crystal, space group, system, theory, remark, IP [eV], measured
ordered In0.75Ga0.25Se, Pm, "two-dimensional crystal, 2-layer", optB88-vdW, doubtful, 5.92, -
MgCd2Te3, P3m1, "(11-20) surface, 7.0 Å film", DFT (PBE), -, 5.42, -
Sn8Te3SSe4, -, sheet, DFT-LDA, -, 4.15, -
MgSnN2 (11-20) surface, R3m, 6.7-Å-thick slab, r2SCAN meta-GGA, -, 5.20, -
CdSn2O3 (100) surface, C2/m, 13.7-Å-thick slab, DFT (PBEsol), -, 4.26, -
Al3In2GaTe3Se3, -, two-dimensional crystal, DFT (PBEsol), doubtful, 5.56, -
SbPbAsO6 (11-20) surface, P312, 10.4-Å-thick slab, r2SCAN meta-GGA, -, 7.44, -
ordered Ga0.5Al0.5P0.5Sb0.5 (11-20) surface, R3m, 8.2-Å-thick slab, DFT (PBEsol), -, 4.90, -
ordered In0.2Al0.8P (11-20) surface, R3m, 7.8-Å-thick slab, r2SCAN meta-GGA, -, 5.91, -
ordered GeS0.5Se0.5, P2_1/m, "two-dimensional crystal, 2-layer", rVV10, -, 4.94, "GeS0.5Se0.5 (alloy, Pnma): ionisation energy = 5.6 eV (XPS)"
ordered W0.5Mo0.5SSe, Cm, "two-dimensional crystal, 2-layer", optB88-vdW, doubtful, 4.45, -
Ge2BiSbTe5 (010) surface, Cm, 9.3-Å-thick slab, DFT (PBE), -, 4.61, -
Sr2ZrSnO6 (100) surface, P4/mbm, 11.6-Å-thick slab, HSE03, -, 6.83, -
CdTiBr6, -, sheet, DFT (PBEsol), -, 6.99, -
ordered Ge0.75Si0.25 (11-20) surface, P3m1, H-terminated 5.9 Å slab, MS2, -, 5.28, -
ordered InTe0.5Se0.5, R3m, "two-dimensional crystal, 1 layer thick", HSE06 hybrid DFT, doubtful, 6.07, -
ordered SnPtSe2.5S1.5, -, two-dimensional crystal, r2SCAN meta-GGA, doubtful, 5.76, -
ordered Hf0.5Zr0.5S2, C2/m, "two-dimensional crystal, 1 layer thick", vdW-DF-cx, -, 6.49, -
4H-Ge (0001) surface, -, H-terminated 6.7 Å slab, HSEsol, -, 5.08, -
Ga2NP (11-20) surface, P3m1, 7.0-Å-thick slab, DFT (PBE), -, 5.32, -
Bi2Te3, R-3m, "two-dimensional crystal, 1 layer thick", vdW-DF-cx, -, 5.40, Bi2Te3 (R-3m): ionisation energy = 5.3 eV (photoemission threshold)
ordered SnS1.5Se0.5, Cm, "two-dimensional crystal, 1 layer thick", rev-vdW-DF2, doubtful, 6.59, -
GaSe, C2/m, "two-dimensional crystal, 3-layer", rev-vdW-DF2, -, 5.20, GaSe (P-6m2): ionisation energy = 5.4 eV (ultraviolet photoemission in ultrahigh vacuum)
CdO (110) surface, F-43m, 7.3-Å-thick slab, PBE+D3(BJ), -, 5.67, -